Computed values

formula; space group; system; theory; remark; result; experimental value
WTiPd4; P4/mmm; -; PET-OMAD-S (machine-learned potential); -; "shear modulus (Hill average) 74.32 GPa; Young's modulus (Hill average) 198.0 GPa; elastic constant C11 308.9 GPa; elastic constant C12 115.3 GPa; elastic constant C13 160.3 GPa; elastic constant C33 280.1 GPa"; -
BaSrZnTeO6; Cm; -; hybrid DFT (HSE06); -; theoretical smallest direct gap 3.058 eV; -
indium vanadate-V; -; (001)-plane biaxial strain: +1.5%; MACE-MPA-0 (machine-learned potential); -; volume 12 Å³ per atom; unstrained InVO4 (Cmcm): volume 13.53 Å³/atom (diffraction)
HgZn3Se4; P-43m; -; hybrid DFT (HSE06); -; volume 25 Å³ per atom; -
FrK4Br5; Immm; -; r2SCAN+D3(BJ); -; volume 39 Å³ per atom; -
CuAgZn2; Fm-3m; on the lattice of PdAgZn2; WC; -; "density of states within about 0.2 eV of the Fermi level 0.249 states/eV per atom; mean Fermi velocity 13.83 10⁵ m/s"; -
Ba2Sr2P2O; I4/mmm; -; DFT (PBEsol); -; "hole mass (harmonic mean over directions) 0.260 m_e; shear modulus (Hill average) 30.64 GPa; Young's modulus (Hill average) 76.62 GPa; elastic constant C11 110.0 GPa; elastic constant C12 24.04 GPa"; -
Cs2ScCl5; P4/mmm; -; r2SCAN+D3(BJ)-ATM+SOC; doubtful; electron effective mass 2.64 electron masses; -
CoGeN2; P63/mmc; -; PET-OMat-S (machine-learned potential); -; volume 10 Å³ per atom; -
stannite copper cobalt tin sulfide; -; -; DFT (PBEsol); not the ground state; magnetic moment 0.3 μB per atom; -
MgMoRh2; Cmmm; -; SevenNet-l3i5 (machine-learned potential); -; highest zone-centre vibration of the computed cell 303.8 cm⁻¹; -
Y2AsO2; I4/mmm; -; MACE-MPA-0 (machine-learned potential); -; "elastic constant C11 127.2 GPa; elastic constant C12 76.28 GPa; elastic constant C13 34.21 GPa; elastic constant C33 79.45 GPa; elastic constant C44 -8.35 GPa"; -